First-principles data

- EuPd<sub>2</sub>Ge<sub>2</sub> (space group P4/nmm, #129), pressure: 8 GPa: PBE cell volume per atom 18.2 Å³/atom
- ZrVS4 (space group Pc), spins alternating (001) planes: PBEsol magnetization M 0.00 μB per atom
- spinel MgTi<sub>2</sub>O<sub>4</sub>: r2SCAN (remark: doubtful) cell volume per atom 10.9 Å³/atom
- HfMoN2 (space group P-6m2): PBEsol ΔH<sub>f</sub> -1.09 eV atom⁻¹
- TlGaSeTe (space group Cm, #8): PET-OMat-S (machine-learned potential) cell volume per atom 32.2 Å³/atom
- niccolite (NiAs), pressure: 7.5 GPa: PBEsol DOS near E<sub>F</sub> (about ±0.2 eV) 0.504 states/eV per atom, avg. Fermi velocity v<sub>F</sub> 6.080 10⁵ m/s, melting point 1327 K [measured: NiAs (niccolite, P63/mmc) at ambient pressure: melting point 962 °C]
- KGdIr<sub>2</sub>S<sub>6</sub> (space group P4/mmm, #123), pressure: 2 GPa: PBE volume strain ε<sub>V</sub> -2.089 %
- ordered Mg<sub>0.5</sub>Zn<sub>0.5</sub>O (space group P3m1, #156), +3% biaxial (0001) strain at constant perpendicular cell length: GLLB-SC (remark: doubtful) hole eff. mass (directional harmonic avg.) 0.817 m0
- Sc<sub>2</sub>RuFeO<sub>6</sub> (space group R3, #146): PBEsol ΔH<sub>f</sub> -2.31 eV atom⁻¹
- CaTiB<sub>4</sub>C<sub>4</sub> (space group P4/m, #83): LAK DOS near E<sub>F</sub> (about ±0.2 eV) 0.126 states/eV per atom
- ordered Hf<sub>0.25</sub>Ti<sub>0.75</sub>Si (space group Pm, #6), -3% (001) biaxial strain: PET-MAD-S 1.6 (machine-learned potential) cell volume per atom 14.8 Å³/atom
- ZnMn2Se4 (space group Fd-3m): PBE cell volume per atom 21.8 Å³/atom
- Lu2MoN2O2 (space group P-6m2): PBEsol DOS near E<sub>F</sub> (about ±0.2 eV) 0.304 states/eV per atom, largest local magnetic moment (spin contribution) 0.577 μ_B
- orthorhombic perovskite BaPbO<sub>3</sub>, -1.5% [100] uniaxial strain, lateral dimensions fixed: GLLB-SC (remark: doubtful: the differences between the cells may be largely numerical noise or rounding) CBM effective mass 0.40 m0
- ordered WS<sub>1.5</sub>Se<sub>0.5</sub> (space group Pm, #6): HSE06@PBE computed band-gap energy 1.32 eV
- SiO<sub>2</sub> (space group P6<sub>2</sub>22, #180), -1.2% (10-10) biaxial strain: PET-OMat-S (machine-learned potential) cell volume per atom 13.9 Å³/atom [measured: unstrained SiO2 (P6222): volume 13.23 Å³/atom (diffraction)]